First-principles data

[PBE] scandium gallium nitride ScGaN₂ (space group P4/mmm) (remark: doubtful): Hill-averaged shear modulus GH = 129.6 GPa, Young's modulus E in the Hill approximation = 317.1 GPa, elastic stiffness c11 = 397.7 GPa, elastic stiffness c12 = 57.46 GPa, elastic stiffness c13 = 126.9 GPa, elastic stiffness c33 = 302.4 GPa
[MACE-MPA-0 (machine-learned potential)] magnesium cadmium copper oxide MgCdCu₂O₄ (space group Pm): Hill-averaged shear modulus GH = 22.09 GPa, Young's modulus E in the Hill approximation = 61.94 GPa, ν_VRH = 0.402, polycrystalline longitudinal sound velocity = 5.076 km s⁻¹, vt (polycrystal) = 2.054 km s⁻¹, elastic-constant Debye temperature TD = 294.5 K
[MACE-MPA-0+D3(BJ) (machine-learned potential)] Ti₂N₂O (space group Cmc2₁): Hill-averaged shear modulus GH = 23.38 GPa, Young's modulus E in the Hill approximation = 55.79 GPa, ν_VRH = 0.193, polycrystalline longitudinal sound velocity = 4.602 km s⁻¹, vt (polycrystal) = 2.838 km s⁻¹, elastic-constant Debye temperature TD = 370.0 K
[GFN1-xTB (tight binding)] hexagonal diamond Sn (space group P63/mmc): Hill-averaged shear modulus GH = 20.76 GPa, Young's modulus E in the Hill approximation = 55.63 GPa, elastic stiffness c11 = 88.62 GPa, elastic stiffness c12 = 47.48 GPa, elastic stiffness c13 = 38.03 GPa, elastic stiffness c33 = 96.42 GPa [experiment: Sn (I41/amd): shear modulus = 18.4 GPa (cast); Sn (tetragonal (white tin), I41/amd): Young's modulus = 53 GPa]
[PET-MAD-S 1.6 (machine-learned potential)] In-Cu-Sn compound InCuSn (space group I4/mmm): Hill-averaged shear modulus GH = 18.71 GPa, Young's modulus E in the Hill approximation = 50.96 GPa, elastic stiffness c11 = 88.30 GPa, elastic stiffness c12 = 47.52 GPa, elastic stiffness c13 = 42.59 GPa, elastic stiffness c33 = 113.9 GPa
[PBEsol] wurtzite MgTe: Hill-averaged shear modulus GH = 11.13 GPa, Young's modulus E in the Hill approximation = 30.31 GPa, elastic stiffness c11 = 52.54 GPa, elastic stiffness c12 = 31.01 GPa, elastic stiffness c13 = 26.29 GPa
[SevenNet-0 (machine-learned potential)] indium aluminum magnesium oxide InAlMgO₄ (space group R3m): Hill-averaged shear modulus GH = 58.14 GPa, Young's modulus E in the Hill approximation = 154.8 GPa, elastic stiffness c11 = 229.2 GPa, elastic stiffness c12 = 123.7 GPa, elastic stiffness c13 = 107.0 GPa, elastic stiffness c33 = 240.2 GPa
[PBEsol] antifluorite Mg2Sn (space group Fm-3m): Hill-averaged shear modulus GH = 28.08 GPa, Young's modulus E in the Hill approximation = 69.53 GPa, elastic stiffness c11 = 76.41 GPa, elastic stiffness c12 = 28.10 GPa, elastic stiffness c44 = 31.06 GPa, ν_VRH = 0.238 [experiment: shear modulus = 34.2 GPa (Voigt average from measured stiffnesses), C11 = 82.4 GPa (sound velocities), C12 = 20.8 GPa (sound velocities), C44 = 36.6 GPa]
[PET-MAD-S 1.6 (machine-learned potential)] ZrVCN (space group P4/mmm): Hill-averaged shear modulus GH = 149.7 GPa, Young's modulus E in the Hill approximation = 376.9 GPa, elastic stiffness c11 = 413.6 GPa, elastic stiffness c12 = 203.8 GPa, elastic stiffness c13 = 114.1 GPa, elastic stiffness c33 = 669.6 GPa
[SevenNet-0 (machine-learned potential)] Ru-Co-Pt-Al compound RuCo₂PtAl₄ (space group Cmmm): Hill-averaged shear modulus GH = 54.71 GPa, Young's modulus E in the Hill approximation = 150.0 GPa, ν_VRH = 0.371, polycrystalline longitudinal sound velocity = 5.617 km s⁻¹, vt (polycrystal) = 2.545 km s⁻¹, elastic-constant Debye temperature TD = 365.0 K
[PET-OMat-S (machine-learned potential)] CsPbClI₂ (space group Pmmm): Hill-averaged shear modulus GH = 4.02 GPa, Young's modulus E in the Hill approximation = 11.03 GPa, ν_VRH = 0.373, polycrystalline longitudinal sound velocity = 2.083 km s⁻¹, vt (polycrystal) = 0.938 km s⁻¹, elastic-constant Debye temperature TD = 88.05 K
[LDA] zirconium selenide ZrSe₂ (space group P-3m1): Hill-averaged shear modulus GH = 26.27 GPa, Young's modulus E in the Hill approximation = 63.62 GPa, elastic stiffness c11 = 117.8 GPa, elastic stiffness c12 = 23.85 GPa, elastic stiffness c13 = 9.54 GPa, elastic stiffness c33 = 46.27 GPa